Formula, Space group, System, Theory, Result, experiment
HoB2, P6/mmm, "+2% biaxial strain in the (0001) plane, other dimensions held", PBE+U, magnetic moment 1.35 μB/atom, "unstrained HoB2 (P6/mmm): saturation moment per atom 3.003 μB (single crystal, 2 K, SQUID magnetization at 5 T along the easy axis)"
MgCdZn2O4, "R3m, No. 160", -, MACE-MPA-0+D3(BJ) (machine-learned potential), lowest optical phonon at the zone centre (negative if imaginary) 43.11 cm⁻¹, -
MgScS2I, "I-4m2, No. 119", "(001) plane strained biaxially by +1.5%, remaining dimensions unchanged", PET-MAD-S 1.6 (machine-learned potential), "energy relative to the unstrained cell 3.762 meV/atom; mean in-plane stress, positive in tension 1.428 GPa", -
MnVO4, "Cmmm, No. 65", biaxially strained by -2% in the (001) plane, PBE, "density of states within about 0.2 eV of the Fermi level 0.457 states/eV per atom; spin polarisation near the Fermi level 25.20 %; largest spin moment on one atom 2.842 μB; energy relative to the unstrained cell 9.339 meV/atom; mean in-plane stress, positive in tension -7.320 GPa", -
SiGe, "Cm, No. 8", biaxially strained by -1% in the (010) plane, GFN1-xTB (tight binding), "energy relative to the unstrained cell 2.188 meV/atom; mean in-plane stress, positive in tension -1.524 GPa", -
HfS2 (hafnium(IV) sulfide), -, sheet, PBEsol, mean distance to the nearest neighbour 2.527 Å; height between the outermost atoms 2.889 Å; lattice constant a 3.590 Å; mean distance from the Hf site to its 6 nearest neighbours 2.527 Å, -
CaY2CrO6, "R-3, No. 148", -, LDA, density of states within about 0.2 eV of the Fermi level 0.564 states/eV per atom; spin polarisation near the Fermi level 100 %; largest spin moment on one atom 1.865 μB, -
RhPtAl2, "P4/mmm, No. 123", -, PET-OMat-S (machine-learned potential), lowest optical phonon at the zone centre (negative if imaginary) 96.66 cm⁻¹, -